Simulation summary

FeRu (Fd-3m), (001) face, 3.7 Å thin film
functional: r2SCAN+rVV10
remark: not the ground state
net magnetization: 1.73 Bohr magnetons per atom

SnS2 (I-42d), (110) surface, 15.2 Å film
functional: MACE-MPA-0 (machine-learned potential)
γ_surf: 0.42 J/m²

ordered Si0.5Sn0.5 (Ama2), neutral Sn vacancy (VSn) (next to 2 Si and 2 Sn), supercell of 48 atoms
functional: DFT-PBE
near-Fermi-level density of states (DOS, window half-width ≈ 0.4 eV): 0.397 states/eV per atom

MnFe2Ni9 (P-3m1)
functional: MEAM (force field)
atomic volume: 11.3 Å^3/atom

Zr2TaC3 (I4/mmm)
functional: DFT-PBEsol
cell length a: 3.246 Å
c-axis length: 13.75 Å
crystallographic density D_x: 9.155 g/cm³
average distance from each atom to its closest neighbor: 2.253 Å
minimum nearest-neighbour distance: 2.227 Å

ordered Sc0.8In0.2N (C2/m), (110) face, 12.1 Å thin film
functional: HSEsol
valence band maximum below the vacuum level: 4.46 eV

GdN (Fm-3m), (001) face, 7.3 Å thin film
functional: DFT-PBEsol
near-Fermi-level density of states (DOS, window half-width ≈ 0.2 eV): 0.030 states/eV per atom
spin polarization near the Fermi level: 46.85 %
largest on-site spin moment: 6.910 μ_B

MoSeTe (R3m), 2D sheet, 2-layer
functional: DFT-r2SCAN
electron effective mass m*: 0.58 m_0

Bi2O2Te (I4/mmm)
functional: DFT-PBE
cell length a: 4.014 Å
c-axis length: 12.88 Å
crystallographic density D_x: 9.240 g/cm³
average distance from each atom to its closest neighbor: 2.580 Å
minimum nearest-neighbour distance: 2.361 Å
lab value: a = 3.98, c = 12.7 Å (tetragonal layered)

TiSiO4 (Cmmm), Ag at the Si position (AgSi), 1 out of 4
functional: DFT-PBEsol
remark: doubtful
M_tot per cell: 0.500 μ_B
largest on-site spin moment: 0.161 μ_B

Ba2ZrSnO6 (P4/mmm)
functional: DFT-PBEsol
cell length a: 5.854 Å
c-axis length: 4.170 Å

Fe2PBr (P4mm), 2D sheet, 3-layer
functional: rev-vdW-DF2
remark: doubtful
work function Φ: 4.63 eV